Benchmark for LiAuS (Fddd)

Volume. Calculations give 19.65 Å³/atom with MACE-MPA-0 (machine-learned potential), 18.73 Å³/atom with r²SCAN+D4, 18.93 Å³/atom with rev-vdW-DF2, 17.53 Å³/atom with LDA, 18.64 Å³/atom with r²SCAN+rVV10, 18.04 Å³/atom with PET-OMat-S+D3(BJ) (machine-learned potential), 18.06 Å³/atom with PBE+D3(BJ), 19.06 Å³/atom with r2SCAN, 19.47 Å³/atom with PBE and 17.67 Å³/atom with HSE06+D3. Experiment gives 18.69 Å³/atom (153 K, diffraction).